DFT results

r²SCAN+SOC run on CaScSeS [R3m] finished: atomic volume = 21.3 Å³/atom
HSE06 run on Hf2Zr2CN3 [No. 47] (remark: doubtful: it includes the strain energy of another functional's geometry) finished: ΔH_f = -1.65 eV atom⁻¹
HSE06 run on YB [No. 63] finished: atomic volume = 18.4 Å³/atom
r²SCAN+D3(BJ) run on Sb2Se2Te [No. 166] finished: atomic volume = 28.8 Å³/atom; vs experiment: Sb2Se2Te (R3m): volume 28.79 Å³/atom (diffraction)
r2SCAN run on BeCd2ZnS4 [No. 160], -2.4% uniaxial strain along [11-20] finished: energy relative to the unstrained structure = 2.408 meV per atom, σ (uniaxial, tension positive) = -1.553 GPa
MGGAC run on Ti3MnFe2 [P4/mmm], at 8 GPa finished: DOS within ~0.2 eV of E_F = 0.433 states/eV per atom, spin polarization near the Fermi level = -53.42 %, highest spin moment of any atom = 0.983 μ_B
HSE06 run on MgCu6In [No. 187] finished: ΔH_f = -0.06 eV atom⁻¹
PBEsol run on Ba2SrRe2O8 [No. 166] (remark: not the ground state; doubtful: the gap is so narrow that the bands may be inverted) finished: harmonic average of the effective mass of holes over crystal directions = 1.823 m₀
r²SCAN+D3(BJ) run on MgZnSi2As4 [Pc] finished: average ε_∞ = 9.675, isotropically averaged refractive index n(λ → ∞) = 3.111
PET-MAD-S 1.6 (machine-learned potential) run on V4InSnC2 [No. 187] finished: atomic volume = 13.4 Å³/atom
r2SCAN run on Ti4PdAu [No. 65] finished: atomic volume = 16.5 Å³/atom
PBEsol run on NaAg2ScCl6 [No. 146] (remark: without LO-TO splitting) finished: highest Γ-point phonon frequency = 283 cm-1
SG4 run on Pb5Ge2Si3 [Imm2] (remark: doubtful: it includes the strain energy of another functional's geometry) finished: ΔH_f = 0.35 eV atom⁻¹
PBEsol run on PbZn3Se4 [R3m] finished: harmonic average of the effective mass of holes over crystal directions = 0.485 m₀
HSE06+D3(BJ) run on HfZrSe3Te [No. 156] finished: ΔH_f = -1.40 eV atom⁻¹
vdW-DF2 run on MnZn3Te4 [P-42m] finished: harmonic average of the effective mass of holes over crystal directions = 0.329 m₀, highest spin moment of any atom = 4.113 μ_B